| crystal | space group | case | functional | remark | result | measured |
|---|---|---|---|---|---|---|
| Mg2HgSe2Te | Cm | - | HSE06 | - | average volume per atom 29.5 A^3/atom | - |
| Cd<sub>4</sub>Ag<sub>4</sub>Bi<sub>3</sub>Sb | No. 107 | - | PBEsol | - | c<sub>33</sub> 102.8 GPa; c<sub>44</sub> 5.46 GPa; polycrystalline Poisson's ratio ν (Hill average) 0.431; longitudinal wave velocity of the polycrystalline aggregate 2.821 km s⁻¹; shear sound speed (polycrystalline) 0.983 km s⁻¹; Θ<sub>D</sub> (elastic) 116.6 K | - |
| Sn2SiSe3S | Cm | Cm order with 33% unlike pairs | Hartree-Fock | doubtful: it includes the strain energy of another functional's geometry | energy relative to the Cm ordering with 56% unlike pairs 19.11 meV atom⁻¹ | - |
| SrSnTi<sub>2</sub>O<sub>6</sub> | No. 146 | keeping the SrSnHf<sub>2</sub>O<sub>6</sub> lattice | PBEsol | - | bulk elastic modulus 31 GPa | - |
| Pd<sub>4</sub>Ag<sub>5</sub> | No. 12 | -1.5% equibiaxial strain in (001) | LDA | - | density of states within about 0.2 eV of the Fermi energy 0.338 states/eV per atom | - |
| Ir<sub>7</sub>RhNi<sub>2</sub> | No. 156 | ε_[0001] = +3%, uniaxial | r2SCAN | - | theoretical energy gap 0.00 eV | - |
| Ru<sub>2</sub>IrO<sub>6</sub> | No. 164 | +0.8% equibiaxial strain in (0001) | PBEsol | - | average volume per atom 9.4 A^3/atom | - |
| RbBeAs | No. 194 | - | mBEEF | - | effective mass of electrons 0.40 m_0 | - |
| W4Se5S3 | Cm | - | r2SCAN+D3(BJ) | - | formation energy from the elements -0.75 eV/atom | - |
| Cs<sub>2</sub>TlAlCl<sub>6</sub> | No. 225 | -0.75% equibiaxial strain in (111) | PET-OMat-S+D3(BJ) (machine-learned potential) | - | strain energy 0.274 meV atom⁻¹; half-trace of the in-plane stress tensor (compression negative) -0.187 GPa | - |
| NbMoSe<sub>4</sub> | No. 164 | ε_[11-20] = +1.5%, uniaxial | rev-vdW-DF2 | - | density of states within about 0.4 eV of the Fermi energy 0.413 states/eV per atom; strain energy 1.947 meV atom⁻¹; σ (uniaxial, tension positive) 2.017 GPa | - |
| AlB2-type chromium diboride | - | - | LDA | - | average volume per atom 7.1 A^3/atom | volume 7.82 Å³/atom (diffraction) |
| FeTi<sub>2</sub>Te<sub>4</sub> | No. 12 | - | PET-OMat-S (machine-learned potential) | - | bulk elastic modulus 40 GPa | - |
| α-germanium(II) sulfide | - | under +3.6% shear between [010] and [001] | r2SCAN+rVV10 | - | theoretical minimum direct band gap 1.254 eV | unstrained GeS (Pnma): smallest direct gap 1.6 eV (single crystal, room-temperature absorption) |
| Mg<sub>4</sub>Sn<sub>3</sub>Se<sub>5</sub>Te<sub>2</sub> | No. 160 | - | HSE06 | - | theoretical minimum direct band gap 0.957 eV | - |
| Sc<sub>4</sub>IrCoPd<sub>2</sub> | No. 166 | - | MACE-MPA-0 (machine-learned potential) | - | formation energy from the elements -0.80 eV/atom | - |
| Fe<sub>2</sub>CoPd<sub>3</sub>Ni<sub>2</sub> | No. 160 | under 1.5 GPa | EAM (force field) | - | average volume per atom 12.7 A^3/atom | - |
| CdHg<sub>3</sub>PbSe<sub>5</sub> | No. 44 | - | r2SCAN | - | density 6.965 g cm⁻³; ⟨d<sub>NN</sub>⟩ 2.707 Å; a 4.439 Å; cell length b 4.440 Å; lattice parameter c 31.84 Å; average distance from the Pb site to its 4 nearest neighbors 2.944 Å | - |
| Mo<sub>2</sub>In<sub>2</sub>C | No. 194 | - | PBEsol | - | a 3.126 Å; lattice parameter c 19.23 Å; density 8.843 g cm⁻³; ⟨d<sub>NN</sub>⟩ 2.393 Å | - |
| ZnBi2 | P-3m1 | - | r2SCAN | doubtful: the cells may differ in a second way, such as a distortion that only some of them made, so their differences needn't come from the stated change | density of states within about 0.2 eV of the Fermi energy 0.448 states/eV per atom | - |
| Ba<sub>2</sub>CoNbO<sub>6</sub> | No. 225 | - | r2SCAN | - | average volume per atom 12.6 A^3/atom | - |
| LuAuSnS<sub>3</sub> | No. 63 | - | TPSS | - | theoretical minimum direct band gap 1.092 eV | - |
| C6H4F8N2O6 | P-1 | +1.6% biaxial strain in the (100) plane | GW (G₀W₀@HSE06) | - | theoretical energy gap 9.72 eV | - |
| PS<sub>3</sub>F | No. 7 | +3.6% biaxial (100) strain at constant perpendicular cell length | HSE06+D3 | - | effective mass of electrons 1.71 m_0 | - |
| Cd2Mg6S5Te3 | P3m1 | +0.5% biaxial strain in the (0001) plane | PBEsol | - | effective mass of electrons 0.22 m_0 | - |
| La<sub>4</sub>PTe<sub>3</sub> | No. 139 | - | PET-OMat-S (machine-learned potential) | - | bulk elastic modulus 55 GPa | - |
| PuGa<sub>2</sub> | No. 191 | +0.75% equibiaxial strain in (11-20) | SevenNet-l3i5 (machine-learned potential) | - | strain energy 1.211 meV atom⁻¹; half-trace of the in-plane stress tensor (compression negative) 1.231 GPa | - |
| SrIrFe | Imma | - | PBEsol | - | bulk elastic modulus 112 GPa | - |
| Ba<sub>2</sub>IrPtS<sub>6</sub> | No. 225 | - | BLYP | doubtful | density of states within about 0.2 eV of the Fermi energy 1.514 states/eV per atom | - |
| URhGa<sub>5</sub> | No. 123 | ε = +2.4% along [100], all other strain components zero | r2SCAN | - | density of states within about 0.2 eV of the Fermi energy 0.497 states/eV per atom; strain energy 6.901 meV atom⁻¹; σ (uniaxial, tension positive) 5.077 GPa | - |
| Cu3Au-type VPt<sub>3</sub> | - | +1% equibiaxial strain in (001) | PBEsol | - | theoretical energy gap 0.00 eV | - |
| ZnAlPSe | No. 160 | - | PBEsol+U | - | effective mass of electrons 0.35 m_0 | - |